Within PET-OMat-S (machine-learned potential), HfWC2 (R-3m) is found to have a formation energy of -0.48 eV/atom.
InAl2N3 (P3m1) was studied in LDA (VWN), where its calculated minimum direct band gap equals 1.216 eV.
Within PBE, ordered Ge0.125Si0.875 (Cmm2) (pressure: 3 GPa) is found to have a lowest zone-center optical phonon frequency (negative if imaginary) of 99.47 cm^-1.
Within r2SCAN, AuBiTeSe (R3m) is found to have a mean density of states in a window of roughly ±0.2 eV centred on E_F of 0.269 states/eV per atom and an average v_F of 7.591 10⁵ m/s.
Within TPSS, IrCu (Cmmm) is found to have a volume of 13.5 Å³ per atom.
Within PBE, In3BN4 (Pm) is found to have a volume of 13.3 Å³ per atom.
half-Heusler ErNiBi (F-43m) was studied in PBEsol, where its net magnetization equals 0.93 μB per atom.
BaSrHf2O6 (I-42m) was studied in PBEsol (remark: doubtful), where its direction-averaged hole mass m_h (harmonic mean) equals 2.308 m_e.
Sc6InN7 (Immm) (-4.5% uniaxial strain along [010]) was studied in PET-MAD-S 1.6 (machine-learned potential), where its total energy per atom referenced to zero strain equals 30.15 meV atom⁻¹ and its stress along the uniaxial loading direction (positive for tension) equals -19.91 GPa.
Within PBE0, cubic ScF3 is found to have a calculated minimum direct band gap of 9.914 eV.
Within PBE+U, FeVAlO4 (Imma) is found to have a calculated E_g sampled on the k-grid (possibly larger than the full-zone gap, set to 0 when less than 0.1 eV) of 1.57 eV.
FeAu7 (Fm-3m) was studied in PET-OMat-S (machine-learned potential) (remark: not the ground state), where its B_0 equals 136 GPa.
As measured, WO3 (P21/c) has a smallest direct gap of 3.5 eV (direct optical gap, photoelectrochemical). Within HSE06@PBE, WO3 (P-421m) is found to have a calculated minimum direct band gap of 2.797 eV.
Hf2Ag (I4/mmm) was studied in r2SCAN, where its volume equals 20.3 Å³ per atom.
ScAu2FeO4 (C2/m) (+1% (001) biaxial strain) was studied in r2SCAN, where its net magnetization equals 0.00 μB per atom.
Within SevenNet-l3i5 (machine-learned potential), Co15Al4 (P4/mmm) (-3% (001) biaxial strain) is found to have a total energy per atom referenced to zero strain of 9.163 meV atom⁻¹ and a mean in-plane stress (negative in compression) of -4.627 GPa.
Nb2W2S5TeSe2 (Pm) (+3.38% shear deformation between [010] and [100]) was studied in r²SCAN+D3(BJ), where its mean density of states in a window of roughly ±0.4 eV centred on E_F equals 0.315 states/eV per atom, its total energy per atom referenced to zero strain equals 4.880 meV atom⁻¹ and its σ_shear equals 2.205 GPa.
Measurements on GaN (P63mc) find a volume of 11.52 Å³/atom (diffraction). Within MACE-MPA-0+D3(BJ) (machine-learned potential), GaN is found to have a volume of 11.4 Å³ per atom.
Within HSE03, CoNiTi2O6 (R3) (+1.2% uniaxial strain along [0001]) (remark: not the ground state) is found to have a largest local spin magnetic moment μ_spin of 2.586 Bohr magnetons.
Within PET-OMAD-S (machine-learned potential), HfZr2Ti2N5 (R-3m) (uniaxial [0001] strain of +1%) is found to have a total energy per atom referenced to zero strain of 0.845 meV atom⁻¹ and a stress along the uniaxial loading direction (positive for tension) of 2.618 GPa.
Experimentally, unstrained SnO2 (rutile, P42/mnm) has a band gap of 3.5 eV. Within HSE06@PBE, rutile SnO2 (+1% (001) biaxial strain) is found to have a calculated minimum direct band gap of 2.622 eV.
Pd3AuBiSn (P3m1) was studied in MACE-MPA-0 (machine-learned potential), where its volume equals 18.9 Å³ per atom.
Within PBE, Pt3Ni3GeSi2 (I-4m2) (+0.75% biaxial strain in the (001) plane) is found to have a volume of 14.9 Å³ per atom.
ordered Hf0.6Ti0.4N (R-3m) (-2.25% (0001) biaxial strain) was studied in PET-OMAD-S (machine-learned potential), where its volume equals 10.3 Å³ per atom.